SmBi(AsO4)2 (I-4) | DFT-r2SCAN | enthalpy of formation: -2.02 eV/atom
TaOCl2 (C2/m) | r²SCAN+D4 | enthalpy of formation: -2.16 eV/atom; vs experiment: TaOCl2 (phase not stated): formation enthalpy -188 kcal/mol
Li2RhAs (F-43m) | DFT-r2SCAN (remark: metallic, and in good metals electrons carry most of the heat) | average sound velocity vm: 2.62 km/s | highest acoustic velocity v_max over all propagation directions: 5.60 km/s | speed of the slowest acoustic mode in its slowest direction: 1.49 km/s | longitudinal acoustic impedance of the polycrystalline aggregate: 30.2 MRayl | Cahill's glass limit of the phonon thermal conductivity at 300 K: 0.89 W/(m K)
Mg2VN3 (Cc) | DFT-r2SCAN | ρ: 3.24 g cm⁻³ | E_hull (compound itself excluded from the hull): 42 meV atom⁻¹ | cohesive energy per atom: 4.86 eV/atom
Na2Ta2O5F2 (I41md) | G0W0 from r²SCAN | calculated direct–fundamental quasiparticle gap difference (G₀W₀, electron–hole interaction neglected): 0.14 eV
Sc3Ru2Ge3 (Cmcm) | DFT-PBEsol | current spin polarization P (majority minus minority): 0.0 %
Cu2In2SiS6 (Cc) | DFT-HSE06 | average volume per atom: 21.2 A^3/atom
AlTaO4 (Cmmm) | DFT-r2SCAN | average volume per atom: 10.3 A^3/atom; vs experiment: AlTaO4 (C2/m): volume 11.73 Å³/atom (diffraction)
AcCdSnH (P3m1) | r²SCAN+rVV10 | hole effective mass in the heaviest direction: 0.47 m_0 | VB1–VB2 splitting at the VBM: 0.00 eV | minimum energy separation to the next conduction band for states near the CBM: 1.43 eV | minimum splitting between the top two valence bands near the VBM: 0.00 eV | averaged effective mass of the heavier carrier type (electron or hole): 0.23 m_0 | contrast between electron and hole directions: 2.4
NbMo5 (P-3m1) | DFT-r2SCAN | ρ: 9.93 g cm⁻³ | E_hull (compound itself excluded from the hull): 2 meV atom⁻¹ | cohesive energy per atom: 5.82 eV/atom | electronic density of states at the Fermi level N(EF): 0.50 per eV per atom
BaSe2 (I4/mcm) | r²SCAN+rVV10 | average volume per atom: 31.1 A^3/atom; vs experiment: BaSe2 (C2/c): volume 33.10 Å³/atom (diffraction)
Na2TeO3 (P21/c) | DFT-r2SCAN | electronic contribution to the dielectric constant from r2SCAN: 3.38
Cs3AlCl6 (Fm-3m) | DFT-HSE06 | calculated bandgap: 5.94 eV
CdSbS2Br (C2/m) | a calculation of effective masses (r²SCAN on HSE06+D3's structure, without spin-orbit coupling) | average hole effective mass: 1.27 m_0 | m*_DOS,e: 1.11 m_0 | lightest principal electron mass: 0.18 m_0 | heaviest principal electron mass: 3.80 m_0 | energy separation to the next conduction band at the CBM: 0.67 eV | density of states effective mass of holes mdh: 2.58 m_0
Ba2PtIrN2 (C2/m) | DFT-r2SCAN | ρ: 8.28 g cm⁻³ | E_hull (compound itself excluded from the hull): 184 meV atom⁻¹ | cohesive energy per atom: 4.97 eV/atom | electronic density of states at the Fermi level N(EF): 0.50 per eV per atom
W2O5Cl2 (Fmm2), gap: HSE06 | the Bethe-Salpeter equation (on r²SCAN's bands) | lowest singlet exciton binding energy from the Bethe–Salpeter equation: 0.658 eV | E(first bright exciton) − E(S1): 248 meV | total oscillator strength f_tot of the first bright exciton: 0.14 per nm³ | ΔEST: 273.9 meV
K2SrTa2O7 (I4/mmm) | r²SCAN, harmonic | r2SCAN wavenumber of the lowest Γ-point optical phonon (negative when imaginary): 67 1/cm | largest vibrational wavenumber at the Brillouin-zone centre (r2SCAN, LO shift omitted): 810 1/cm | lowest phonon frequency at cell-doubling wave vectors from r2SCAN (negative values denote imaginary modes): -23 1/cm | largest imaginary phonon frequency (r2SCAN, given as negative, 0 if none): -23 1/cm | highest phonon frequency calculated with r2SCAN: 912 1/cm
NaLuMg(CN2)F4 (Pnma) | DFT-r2SCAN | average volume per atom: 14.0 A^3/atom
MgNiF6 (P312) | r²SCAN+U | magnetic moment per atom: 0.00 μB/atom
Zr3C2N (P-3m1) | DFT-r2SCAN | average volume per atom: 12.8 A^3/atom
Li4HgP2 (R3m) | DFT-r2SCAN | enthalpy of formation: -0.61 eV/atom
InSnF3 (R3m) | DFT-r2SCAN | enthalpy of formation: -2.13 eV/atom
Li2CN2 (I4/mmm) | HSE06, on the structure from r²SCAN, of the electrons alone, at long wavelengths | refractive index from the HSE06 hybrid functional: 1.616 | Δn (HSE06): 0.424
Sr5Ta4O15 (P-3c1) | DFT-r2SCAN (remark: without LO-TO splitting) | highest phonon wavenumber at q = 0 (without LO–TO splitting): 876 1/cm